{"compound": "SnNi2Y2 (010)", "space_group": "Immm, #71", "system": "8.3 Å thin film", "method": "r²SCAN+rVV10", "electron work function [eV]": 3.96}
{"compound": "1T''-vanadium ditelluride", "system": "2D sheet, layer count 2", "method": "HSE03", "remark": "doubtful", "electron work function [eV]": 5.06, "expt.": "VTe2 (P-3m1): work function 4.7 eV (film, 1 layer, (001) face, 300 K, synchrotron photoemission)"}
{"compound": "Y2C electride", "space_group": "R-3m", "system": "(11-20) surface, 8.9 Å film", "method": "SG4", "electron work function [eV]": 2.66, "expt.": "Y2C (R-3m): work function 2.9 eV (polycrystal, photoelectron spectroscopy)"}
{"compound": "Al2AuZr (010)", "space_group": "Cmcm, #63", "system": "15.3 Å thin film", "method": "PBEsol", "electron work function [eV]": 3.81}
{"compound": "Hg2U (11-20)", "space_group": "P6/mmm, #191", "system": "10.1 Å thin film", "method": "PBEsol", "electron work function [eV]": 4.07}
{"compound": "SrLa2", "space_group": "I4/mmm", "system": "(110) surface, 5.3 Å film", "method": "AM05", "electron work function [eV]": 1.59}
{"compound": "Sc4SiPS2", "system": "thin film exposing the (100) face, thickness ≈ 10 Å, In substituted for the outermost Sc", "method": "PBEsol", "electron work function [eV]": 4.16}
{"compound": "CrV8 (101)", "space_group": "I4/mmm, #139", "system": "11.1 Å thin film", "method": "HISS", "electron work function [eV]": 3.63}
{"compound": "In3AuCa3Ge2 (10-10)", "space_group": "P-62m, #189", "system": "6.3 Å thin film", "method": "HSE06", "electron work function [eV]": 3.55}
{"compound": "InSc2S (11-20)", "space_group": "R-3m, #166", "system": "3.5 Å thin film", "method": "r²SCAN", "electron work function [eV]": 3.53}
{"compound": "CuSc2Y (110)", "space_group": "Cmcm, #63", "system": "8.5 Å thin film", "method": "HSE06", "electron work function [eV]": 3.39}
{"compound": "PtRh3 (0001)", "space_group": "P6_3/mmc, #194", "system": "6.6 Å thin film", "method": "r²SCAN+SOC", "electron work function [eV]": 5.36}
{"compound": "BiInAg (100)", "space_group": "Immm, #71", "system": "8.3 Å thin film", "method": "HSE06", "electron work function [eV]": 4.11}
{"compound": "Au6Pd2Hf", "system": "thin film exposing the (100) face, ~12 Å thick, indexed on the ordered crystal's axes, outermost Au replaced by Ag", "method": "PBEsol", "electron work function [eV]": 4.40}
{"compound": "W3V4Ti2 (11-20)", "space_group": "P-3m1, #164", "system": "8.7 Å thin film", "method": "HSE06", "electron work function [eV]": 4.84}
{"compound": "Zr3InC", "space_group": "C2/m", "system": "(100) surface, 9.7 Å film", "method": "HSE06", "electron work function [eV]": 3.65}
{"compound": "Bi2AsSe (11-20)", "space_group": "R-3m, #166", "system": "10.2 Å thin film", "method": "HSE06", "remark": "doubtful", "electron work function [eV]": 4.19}
{"compound": "Be2Re", "space_group": "P63/mmc", "system": "(10-10) surface, 11.3 Å film", "method": "PBEsol+SOC", "electron work function [eV]": 4.68}
{"compound": "Sb4Se3Te3", "system": "neutral Sb vacancy (site 1 of 4) in a sheet, 20-atom cell", "method": "r²SCAN", "remark": "doubtful", "electron work function [eV]": 4.55}
{"compound": "InZnCaBa (110)", "space_group": "F-43m, #216", "system": "11.1 Å thin film", "method": "PBEsol", "electron work function [eV]": 2.84}
{"compound": "Y3NiIn5", "space_group": "P-62m", "system": "(10-10) surface, 12.8 Å film", "method": "r²SCAN", "electron work function [eV]": 3.69}
{"compound": "hafnium dioxide (HfO2)", "system": "thin film exposing the (100) face, thickness ≈ 7 Å, Se substituted for the outermost O", "method": "PBEsol", "remark": "doubtful", "electron work function [eV]": 3.95}
{"compound": "Au6SrSi (10-10)", "space_group": "R-3m, #166", "system": "9.7 Å thin film", "method": "HSE06", "electron work function [eV]": 4.19}
{"compound": "LaFeSi2", "space_group": "R-3m", "system": "(11-20) surface, 5.9 Å film", "method": "r²SCAN", "remark": "doubtful", "electron work function [eV]": 3.73}
{"compound": "titanium diselenide (TiSe2)", "system": "thin film exposing the (001) face, thickness ≈ 8 Å, Te substituted for the outermost Se", "method": "HSE06", "electron work function [eV]": 4.91}
{"compound": "In3AsSb2 (100)", "space_group": "Cmc2_1, #36", "system": "8.7 Å thin film", "method": "PBEsol", "electron work function [eV]": 4.31}
{"compound": "Pt2Cu", "space_group": "R-3m", "system": "(0001) surface, 13.2 Å film", "method": "r²SCAN", "electron work function [eV]": 5.67}
{"compound": "TaZrHfS6", "space_group": "Cm, #8", "system": "2D sheet, layer count 2", "method": "TASK", "remark": "doubtful", "electron work function [eV]": 5.07}
{"compound": "Al5Cu3Co (100)", "space_group": "I-4m2, #119", "system": "8.0 Å thin film", "method": "PBEsol", "electron work function [eV]": 4.40}
{"compound": "Y2Hf2N3", "space_group": "C2/m", "system": "(010) surface, 6.7 Å film", "method": "HSE06", "electron work function [eV]": 2.94}
{"compound": "WSb2S (110)", "space_group": "C2/m, #12", "system": "6.3 Å thin film", "method": "PBEsol", "electron work function [eV]": 4.44}
{"compound": "LaNiGeN", "space_group": "P4/nmm", "system": "(100) surface, 5.7 Å film", "method": "HSE06", "electron work function [eV]": 2.86}